First-principles data

At the rev-vdW-DF2 level, trigonal Nb2 Se1 Te5 Zr1 (P3m1, #156) (biaxially strained by -2.4% in the (0001) plane) shows a density of states within about 0.2 eV of the Fermi level of 0.690 states/eV per atom, an energy relative to the unstrained cell of 11.00 meV/atom and a mean in-plane stress, positive in tension of -2.626 GPa.

According to r²SCAN, hexagonal Cd4 Ga1 N2 Zn1 (P6̄m2, #187) has a density of states within about 0.2 eV of the Fermi level of 0.325 states/eV per atom.

At the PBEsol level, Pb3CdSe2Te2 (R-3m) shows a volume of 29 Å³ per atom.

According to PBEsol, tetragonal Cr2 Ga1 Zn1 (I4/mmm, #139) (remark: doubtful) has a formation energy of 0.1 eV per atom.

According to r²SCAN, Cu7S5SeTe (R3m) (at 6 GPa) has a density of states within about 0.4 eV of the Fermi level of 0.680 states/eV per atom.

According to MEAM (force field), orthorhombic Co1 Fe3 Ni8 (Cmmm, #65) has a volume of 11 Å³ per atom.

At the PET-OMat-S (machine-learned potential) level, CoPtNi2Cu4 (I4mm) shows a lowest optical phonon at the zone centre (negative if imaginary) of 104.1 cm⁻¹.

According to MACE-MPA-0 (machine-learned potential), Sc3AlSe3S3 (R3) has a lowest optical phonon at the zone centre (negative if imaginary) of 86.17 cm⁻¹.

At the r²SCAN level, tetragonal Au3 Mg4 (I4/mmm, #139) shows a volume of 18 Å³ per atom.

According to r²SCAN, cubic Ga (Pa3̄, #205) has a volume of 18 Å³ per atom. Experiment gives Ga (Cmcm) a volume of 18.63 Å³/atom (220 K, diffraction).

According to optB88-vdW, InVO₄-V (+2% biaxial (100) strain at constant perpendicular cell length) has a mean electron effective mass of 1.82 electron masses.

At the PBEsol level, CeIrCoSi2 (C2) shows a formation energy of -0.9 eV per atom.

At the HSE06 level, cubic Pb1 Se1 (Pm3̄m, #221) shows a mean Fermi velocity of 5.137 10⁵ m/s.

According to HSEsol, KNaPH (P3m1) has a mean electron effective mass of 0.28 electron masses.

At the RPA@PBEsol level, tetragonal Co3 Fe1 (P4/mmm, #123) (remark: doubtful: it includes the strain energy of another functional's geometry) shows a formation energy of 0.0 eV per atom.

At the PBEsol+DMFT level, tetragonal Cu1 La2 Pd3 Si4 (P4̄m2, #115) shows a largest lasting moment of a d shell in the paramagnet of 0.000 μB, a largest instantaneous moment of a d shell of 0.788 μB and a mass enhancement of the quasiparticles of 1.004.

At the WC level, orthorhombic Co5 Ni3 (Cmmm, #65) shows a calculated band gap of 0.0 eV.

According to r²SCAN, orthorhombic Mg1 Se3 Sn2 (Immm, #71) (remark: doubtful: the gap is so narrow that the bands may be inverted) has a hole mass (harmonic mean over directions) of 0.184 m_e.

At the LDA level, triclinic C₈H₁₂S₄ (P1̄, #2) (pressure: 3 GPa) shows a calculated band gap of 1.2 eV.

At the optB88-vdW level, Ta3MoN2 (P3m1) (+3% biaxial strain in the (0001) plane, other dimensions held) shows a density of states within about 0.2 eV of the Fermi level of 0.561 states/eV per atom.

At the SevenNet-l3i5 (machine-learned potential) level, cubic Br6 Ga1 Sc1 (Fm3̄m, #225) shows a volume of 37 Å³ per atom.

At the MACE-MPA-0 (machine-learned potential) level, tetragonal Co1 Cu1 Ga2 Sr1 (P4/mmm, #123) shows a volume of 20 Å³ per atom.

According to r²SCAN, NaLiCuF6 (P312) has a density of states within about 0.4 eV of the Fermi level of 0.313 states/eV per atom, a spin polarisation near the Fermi level of 97.81 % and a largest spin moment on one atom of 0.591 μB.

According to HSE06, rhombohedral Mn4 Pt3 (R3, #146) (pressure: 5 GPa) (remark: not the ground state) has a density of states within about 0.2 eV of the Fermi level of 0.409 states/eV per atom, a spin polarisation near the Fermi level of -28.47 % and a largest spin moment on one atom of 4.332 μB.